Calculated properties

tetragonal Sn2BeMgAs4 (I-4, no. 82) | B3LYP | total magnetic moment per atom 0.00 μB per atom
marcasite-type NiSe2 | r²SCAN | G 49 GPa | tensile modulus 122 GPa
SnSbSe3 (R3m) | r2SCAN+rVV10 | G 12 GPa | tensile modulus 33 GPa
tetragonal ordered Hg0.2Cd0.8Te (I-4, no. 82), temperature: 300 | r2SCAN+rVV10 | lattice thermal conductivity along the c axis at room temperature (BTE, r2SCAN) 1.27 W/(m·K)
NdNiBi (F-43m) | r2SCAN+rVV10 | enthalpy of formation -0.75 eV atom⁻¹
orthorhombic PtGe2 (Pnnm, no. 58) | GGA-PBEsol | total magnetic moment per atom 0.00 μB per atom
monoclinic Li5CuP2O8(023) (Pm, no. 6) | r²SCAN | surface energy σ 0.56 J/m²
trigonal Mn7Ti5 (P-3m1, no. 164) | r²SCAN | red-green coordinate a* minus yellow-blue coordinate b* -2.2
orthorhombic In2Y5O2 (Imma, no. 74) | r²SCAN | G 35 GPa | tensile modulus 91 GPa
KSrPO4 (Pnma) | r2SCAN+rVV10 | computed band gap 6.13 eV
monoclinic Ga2Ba4O7 (P21/c, no. 14) | HSE | computed band gap 4.97 eV
Ni3(AsO4)2 (Cmce) | r2SCAN+U | mean free path at which the normalized cumulative κph reaches 0.5 at room temperature in r²SCAN+U BTE calculations 80.1 nm | r2SCAN+U BTE 4ph share of heat-carrying phonon scattering at room temperature 2.8 % | ratio of polycrystalline (50 nm grains) to single-crystal lattice thermal conductivity at room temperature in r2SCAN+U 42 %
hexagonal Sn3Hf5(10-11) (P63/mcm, no. 193) | r²SCAN | surface energy σ 1.71 J/m²
tetragonal InNiMg4 (P4/mmm, no. 123), spin-orbit: if heavy | r²SCAN | r2SCAN resistivity of a square wire of width 8 nm at room temperature, including any spin-orbit correction 14.1 uOhm cm
cubic AgCu4Ti (F-43m, no. 216) | linear response in r2SCAN | total EPC strength 0.66
tetragonal Ba5O4 (I4/m, no. 87) | r²SCAN | enthalpy of formation -2.39 eV atom⁻¹
tetragonal Zn2GeSe4 (I-4, no. 82) | r2SCAN, for one domain at 0 K | magnitude of the longitudinal piezoelectric coefficient d33 along c 0.0 pC/N
rhombohedral CrSb3P6O24 (R3, no. 146) | r2SCAN+U | enthalpy of formation -2.21 eV atom⁻¹
GeSi2S6 (C2/c) | HSE | computed direct band gap 2.77 eV | computed energy gap including spin-orbit interaction 2.77 eV | mass per unit volume 2.55 g/cm^3 | signed distance to the hull of all other phases (positive above) 94 meV per atom
tetragonal Al3MgLa (I4mm, no. 107), spin-orbit: if heavy | isotropic Eliashberg theory in r2SCAN | Tc (isotropic Migdal–Eliashberg) 0.0 K
rhombohedral ordered SnTe0.875S0.125 (R3m, no. 160) | r2SCAN+rVV10 | G 24 GPa | tensile modulus 59 GPa
LiZr2Rh3 (P4/mmm) | r²SCAN | atomic volume 16.1 Å^3/atom
monoclinic Zr4HfC4 (C2/m, no. 12) | r²SCAN | hyperbolic window width ΔE 0.00 eV | chroma 2 | L* 72 | colour coordinate a* -1 | b* value 1 | lowest principal plasma energy 2.49 eV
orthorhombic Cr3Mo (Cmcm, no. 63) | r²SCAN | enthalpy of formation 0.10 eV atom⁻¹
beta′-As2Te3 (P21/m, no. 11) | HSE | computed direct band gap 0.66 eV [expt.: As2Te3 (C2/m): band gap = 1.0 eV (298 K)]
rhombohedral BiAgP2Se6 (R-3, no. 148) | HSE | computed direct band gap 2.06 eV [expt.: smallest direct gap = 1.67 eV (20 K, micro-thermoreflectance)]
D023 ZrAl3 (I4/mmm) | isotropic Eliashberg theory in r2SCAN | Tc (isotropic Migdal–Eliashberg) 0.0 K
Nb3Ir (Pm-3n) | r2SCAN, at 300 K with vibrations | mean atomic volume at room temperature (r²SCAN, lattice vibrations included) 17.15 Å^3/atom [expt.: volume = 16.89 Å³/atom (diffraction)]
cubic Rh3ZrB (Pm-3m, no. 221) | r²SCAN | G 106 GPa | tensile modulus 276 GPa
triclinic TaBiO4 (P-1, no. 2) | r²SCAN | enthalpy of formation -2.42 eV atom⁻¹
tetragonal ordered Cd0.5Zn0.5S (P-4m2, no. 115) | r²SCAN | total magnetic moment per atom 0.00 μB per atom
orthorhombic NaSb3O4Cl2 (Amm2, no. 38) | strained cells' stresses (r2SCAN+rVV10) | longitudinal modulus used as AMSET input 105 GPa